First-principles data

| crystal | symmetry | functional | modulus of elasticity in shear (isotropic) [GPa] | effective isotropic Young modulus Y [GPa] | isotropic Poisson ratio ν | elastic constant C11 [GPa] | elastic constant C12 [GPa] | elastic constant C13 [GPa] | measured |
|---|---|---|---|---|---|---|---|---|---|
| tetragonal Pb2CsBr5 | I4/mcm | HSE06+D3 | 11.5 | 28.7 | 0.245 | 39.7 | 22.2 | 10.3 | - |
| KAl3S2O14H6 | R-3m | HSE | 46.7 | 109 | 0.172 | 179 | 44.2 | 19.0 | - |
| gadolinium hexaboride | Pm-3m | B3LYP | 101 | 254 | 0.259 | 470 | 28.8 | 28.8 | Young's modulus = 209 GPa (polycrystal, 96.7% dense), C11 = 467 GPa (single crystal, 200 K, ultrasonic), C12 = 51 GPa (single crystal, 200 K, ultrasonic) |
| A15 trimolybdenum silicide | - | AM05 | 144 | 367 | 0.275 | 514 | 151 | 151 | Young's modulus = 304.11 GPa, C11 = 505 GPa (single crystal, nanoindentation) |